Calculated properties

CoBe2 in I4/mmm, (001) face, spin polarisation off by GGA-PBE => E_vac − E_F 4.06 eV
KNi2Ge2 in I4/mmm, (001) face, spin polarisation off by r2SCAN+rVV10 => specific surface energy 0.50 J m-2
RbSrCl3 in Pm-3m by HSE => calculated bandgap 5.95 eV
CaAl12Si4O27 in P-3, neutral vacancy on the Si sublattice, μ_Si at the Si-rich limit by r²SCAN => E_form 13.38 eV
BaIrGe3 in I4mm, (100) face by r2SCAN+rVV10 => specific surface energy 1.07 J m-2
BAs (2H polytype, 20 µm layer, dopant conc. 3.7E+15 cm⁻³) by GGA-PBEsol => energy relative to the constituent binaries 5.1 meV/atom
beta-Li2BeSiO4 by r²SCAN => energy above the convex hull of competing phases -36 meV/atom
BeZnGa6As8 in F-43m, (110) surface, another cut by r²SCAN => specific surface energy 0.78 J m-2
RbAs4O6I in P6/mmm by HSE => calculated bandgap 3.63 eV
Hf2Br6Cl in P-1 by vdW-DF-cx => formation energy per atom -1.41 eV/atom
pyrite-type PtP2 in Pa-3, (100) surface by r2SCAN+rVV10 => ionization potential (semilocal DFT) 5.95 eV, electron affinity χ from a semilocal functional 4.43 eV
LiCdPO4 in I-4 by a hybrid's calculation of manganese's light (HSE06 ΔSCF on r2SCAN+U's structure, scaled to measurement) => Mn²⁺ emission energy 2.32 eV
Sr2Y2CuGa3 in Pmm2 by r²SCAN => formation energy per atom -0.45 eV/atom
CuInSe2–CuGaSe2 mixed crystal with 30% CuGaSe2 and Zn impurities at a density of 10^18 cm⁻³ (growth conditions: 600 °C, anion share 1, copper share 1) by VASP (PBEsol with hybrid band edges) (remark: a lower limit) => log10 of the solubility limit in cm⁻³ 21.50
Pb7ZnI16 in Cm, no spin by rev-vdW-DF2 => crystallographic density D_x 5.79 g/cm³
Si with 10% Ge, doped with 10^19.25 cm⁻³ B, grown at 800 °C by VASP (PBEsol) (remark: an upper limit) => common logarithm of the compensating charge per cubic centimetre 12